DFT results

La₃Cd in Pm-3m
functional: DFT-HSE06
calculated band gap: 0.00 eV

W₂ZrTiN₄ in P3m1
functional: DFT-HSE06
calculated band gap: 0.00 eV

Na2YBiTe4 in P2/m, +2% biaxial strain in the (100) plane, other dimensions held
functional: GW (G₀W₀@r2SCAN)
calculated band gap: 2.02 eV

BaOBr in C2/m
functional: rVV10
remark: doubtful: two programs disagree under rVV10
calculated band gap: 2.29 eV

Ga3P2As in P3m1, -3% biaxial strain in the (0001) plane
functional: r2SCAN0
calculated band gap: 2.52 eV

Cu3TaS3Se in R3m, on the lattice of Cu3VS3Se
functional: evGW0@r2SCAN
calculated band gap: 2.78 eV

chalcopyrite AgAlSe₂ in I-42d
functional: DFT-r2SCAN
calculated band gap: 1.78 eV
observed: band gap 2.55 eV

half-Heusler HfPtGe, +2.4% biaxial strain parallel to (111), zero out-of-plane strain
functional: B3PW91
calculated band gap: 1.75 eV

InAlP₂ in R3m
functional: RS-DDH
calculated band gap: 1.96 eV
observed: In0.5Al0.5P (zincblende random alloy, F-43m): smallest direct gap 2.6 eV (film, low-temperature optical absorption)

Pt₂Ge₂TeS in P2₁, external pressure of 20 GPa
functional: DFT (LDA)
calculated band gap: 0.55 eV

InAlN₂ in P3m1, external pressure of 6 GPa
functional: MN15
calculated band gap: 3.86 eV
observed: Al0.5In0.5N (alloy, wurtzite, P63mc): optical gap 2.56 eV (film, sputtered on sapphire, degenerate n-type 10^20-10^21 cm-3, Burstein-Moss shifted)

MgZn₂As₂ in C2/m
functional: AM05
calculated band gap: 0.00 eV

KCaCO₃F in P-6m2
functional: evGW0@r2SCAN
calculated band gap: 7.42 eV

ZrPt₅ in Cmmm
functional: rev-vdW-DF2
calculated band gap: 0.00 eV

TaMo₃CN₃ in P3m1
functional: DFT-r2SCAN
calculated band gap: 0.00 eV

Ba₄SbAs in Cmcm
functional: DFT-HSE06
calculated band gap: 0.00 eV

KGdTe₂ in R-3m, ε = +1.6% along [0001], all other strain components zero
functional: DFT-HSE06
calculated band gap: 1.74 eV

PbCdSnS3 in P3m1, +0.75% biaxial strain in the (0001) plane
functional: DFT (LDA)
calculated band gap: 0.24 eV

VCrC in P3m1
functional: HSE12
calculated band gap: 0.00 eV

Pt5Sn in C2/m
functional: AM05
calculated band gap: 0.00 eV

double perovskite Ba₂ScSbO₆, (001) biaxial strain, ε = +0.75%
functional: r2SCANh+SOC
calculated band gap: 5.01 eV
observed: unstrained Ba2ScSbO6 (Fm-3m): band gap 4.2 eV (powder, diffuse reflectance)

BaCaBeSb₂ in Cmc2₁, (100) biaxial strain, ε = +0.8%
functional: DFT-HSE06
calculated band gap: 0.69 eV

Ni₃In₂Se₂ in R-3m, (11-20) biaxial strain, ε = -0.75%
functional: DFT-HSE06
calculated band gap: 0.00 eV

Ba3Ta2O8 in R-3m
functional: DD-RSH-CAM+SOC
calculated band gap: 7.68 eV